crystal & space group & system & method & remark & mean atomic volume [Å^3/atom] & measured \\
\hline
CoNi$_{3}$O$_{4}$ & No. 10 & ε_[100] = -0.75%, uniaxial & PBEsol & - & 9 & - \\
Sr$_{2}$SnTiO$_{6}$ & No. 123 & pressurized to 3 GPa & PBEsol & - & 12 & - \\
LaNbO$_{4}$ & No. 26 & - & MACE-MPA-0 (machine-learned potential) & - & 14 & LaNbO4 (C2/c): volume 13.95 Å³/atom (diffraction) \\
Pb$_{8}$Cd$_{2}$S$_{5}$Te$_{5}$ & No. 8 & ε_[100] = +2%, uniaxial & SevenNet-0 (machine-learned potential) & - & 31 & - \\
ScInN2 & R-3m & -1% biaxial strain in the (0001) plane & PBE & - & 12 & - \\
LaYTi2O6 & P4/mmm & - & PBE & - & 12 & - \\
Tl$_{5}$Te$_{3}$ & No. 140 & - & PET-OMat-S (machine-learned potential) & - & 34 & volume 31.44 Å³/atom (diffraction) \\
AlBNP & No. 187 & - & revPBE+D3(BJ) & - & 13 & - \\
Ni9Al3C & P4/mmm & at 9 GPa & MACE-MPA-0 (machine-learned potential) & - & 11 & - \\
Sc2O3 & C2/m & at 4 GPa & r2SCAN & - & 12 & Sc2O3 (Ia-3) at ambient pressure: volume 11.96 Å³/atom (diffraction) \\
Fe$_{2}$Co$_{3}$Ni$_{3}$ & No. 115 & ε$_{biax}$ = +0.5% in the (001) plane & MEAM (force field) & - & 11 & - \\
Li$_{4}$FeF$_{7}$ & No. 216 & - & PBE & - & 12 & - \\
Ta$_{2}$WC$_{3}$ & No. 12 & ε_[010] = -1.2%, uniaxial & PET-OMAD-S (machine-learned potential) & - & 11 & - \\
Pt$_{3}$PdSi$_{4}$ & No. 6 & - & PET-OMat-S (machine-learned potential) & - & 15 & - \\
alpha-quartz SiO2 & P3121 & -1% uniaxial strain along [0001] & non-SCC DFTB (tight binding) & - & 12 & unstrained SiO2 (P3221): volume 12.57 Å³/atom (diffraction) \\
ordered GaP$_{0.25}$As$_{0.75}$ & No. 38 & ε$_{biax}$ = -3% in the (001) plane & GFN1-xTB (tight binding) & - & 23 & - \\
scrutinyite-type SnO$_{2}$ & - & - & PBEsol & - & 12 & SnO2 (P42/mnm): volume 11.92 Å³/atom (diffraction) \\
CdPbSTe & No. 160 & - & PBEsol & - & 26 & - \\
Pb$_{2}$SnTiO$_{6}$ & No. 99 & - & WC & - & 13 & - \\
Pb2HfSnO6 & P4/mmm & - & LDA & - & 13 & - \\
Rb3CrBr6 & I4/mmm & at 8 GPa & MACE-MPA-0 (machine-learned potential) & - & 32 & - \\
Fe2Pt3MnNi2 & Pmm2 & - & PBEsol & not the ground state & 13 & - \\
RbKAs$_{2}$F$_{12}$ & No. 2 & - & PBEsol & - & 15 & - \\
SrTiO$_{3}$ & No. 38 & ε$_{biax}$ = -1% in the (010) plane & rigid-ion Morse (force field) & doubtful & 12 & unstrained SrTiO3 (Pm-3m): volume 11.91 Å³/atom (diffraction) \\
HfMn & Pm-3m & - & r2SCAN & doubtful: the cell isn't fully relaxed & 16 & - \\
La$_{2}$PbHfO$_{6}$ & No. 148 & - & PET-MAD-S 1.6 (machine-learned potential) & - & 16 & - \\
ordered Ni$_{2}$Ge$_{0.5}$Si$_{0.5}$ & No. 12 & - & PBEsol & - & 13 & - \\
TiPt$_{7}$Si$_{8}$ & No. 6 & - & r2SCAN & - & 15 & - \\
ordered W$_{0.75}$Mo$_{0.25}$O$_{3}$ & No. 148 & ε$_{biax}$ = -1% in the (11$\bar{2}$0) plane & PBE & - & 14 & - \\
MoCSi & I4mm & +3% biaxial strain in the (001) plane & PBEsol & - & 12 & - \\
ordered Si$_{0.5}$Sn$_{0.5}$ & No. 44 & - & PBE & - & 29 & - \\
Si2GeO6 & C222 & - & PET-OMAD-S (machine-learned potential) & - & 15 & - \\